Simulation summary

zinc-blende indium nitride; DFT-HSE06; calculated lowest direct band-gap energy E_dir: 0.563 eV [expt.: band gap = 0.61 eV (zincblende, direct)]
SrCaZnAs2 (Cmc21), +1.6% biaxial strain in the (100) plane; PET-OMAD-S (machine-learned potential); frequency of the lowest Γ-point optical mode (negative values denote imaginary frequencies): 75.54 cm^-1
V4WC4 (I4/m); DFT-HSE06 (remark: without LO-TO splitting); highest phonon wavenumber at q = 0 (without LO–TO splitting): 755 cm^-1
Al4Cr (Im-3m, #229); DFT-r2SCAN; V/N: 18.2 A^3/atom
AlTiHf2 (P4/mmm, #123); MACE-MPA-0 (machine-learned potential); frequency of the lowest Γ-point optical mode (negative values denote imaginary frequencies): 101.1 cm^-1
YSc2Al6 (P6/mmm); DFT-HSE06 (remark: without LO-TO splitting); highest phonon wavenumber at q = 0 (without LO–TO splitting): 425 cm^-1
RbBiSe2 (R-3m); PET-OMat-S (machine-learned potential); compression modulus: 31 GPa
L10 AuCu (P4/mmm), +1% uniaxial strain along [100]; DFT-HSE06; frequency of the lowest Γ-point optical mode (negative values denote imaginary frequencies): 128.3 cm^-1
MnCo4Fe (P6/mmm, #191), uniaxially strained by -1.2% along [0001]; PBEsol+SOC (remark: doubtful); total magnetic moment per atom: 0.13 μ_B/atom
rhombohedral LaAlO3 (R-3c), -4.5% biaxial strain in the (0001) plane, other dimensions held; HISS; calculated energy gap: 5.71 eV [expt.: unstrained LaAlO3 (rhombohedral perovskite, R-3c): band gap = 5.5 eV (single crystal, 300 K, VUV optical absorption)]
Ba2SrCaO4 (P2/m), +1.8% shear strain between [100] and [010]; DFT-HSE06; calculated lowest direct band-gap energy E_dir: 3.609 eV
ZrInF5 (Imm2, #44); r2SCAN+SOC; calculated energy gap: 3.67 eV
AgLa3Mg2 (P4/mmm, #123); DFT-PBEsol (remark: without LO-TO splitting); highest phonon wavenumber at q = 0 (without LO–TO splitting): 204 cm^-1
W2VCN2 (C2, #5), 15 GPa; PET-OMAD-S (machine-learned potential); frequency of the lowest Γ-point optical mode (negative values denote imaginary frequencies): 229.4 cm^-1
Ti2Hf2AsSb (I4mm, #107); PBEsol+DMFT; largest local d moment surviving at long times in the paramagnet: 0.218 μ_B; highest instantaneous on-site magnetic moment of the d electrons: 1.654 μ_B; quasiparticle mass renormalization: 1.207
Mn4Pd3Fe (P4/mmm); DFT-r2SCAN; frequency of the lowest Γ-point optical mode (negative values denote imaginary frequencies): 82.51 cm^-1